Simulation summary

- AlTaO4 (space group I41md), temperature: 300: r2SCAN meta-GGA c-axis lattice thermal conductivity at 300 K from the Boltzmann transport equation with r2SCAN 10.64 W m⁻¹ K⁻¹ [experiment: AlTaO4 (C2/m): thermal conductivity 3.9 W/(m K) (polycrystal, 94.5% dense, 298 K, laser flash with DSC heat capacity)]
- monoclinic CsTlGe<sub>2</sub>Te<sub>4</sub> (space group P2<sub>1</sub>/c), temperature: 300: r²SCAN+rVV10 c-axis lattice thermal conductivity at 300 K from the Boltzmann transport equation with r2SCAN 0.45 W m⁻¹ K⁻¹
- tetragonal CuAu<sub>2</sub>TaTe<sub>4</sub> (space group P-42m), temperature: 300: r2SCAN meta-GGA c-axis lattice thermal conductivity at 300 K from the Boltzmann transport equation with r2SCAN 2.34 W m⁻¹ K⁻¹
- BaPb3Dy2Ta2O12 (space group P21), temperature: 300: r2SCAN meta-GGA c-axis lattice thermal conductivity at 300 K from the Boltzmann transport equation with r2SCAN 1.13 W m⁻¹ K⁻¹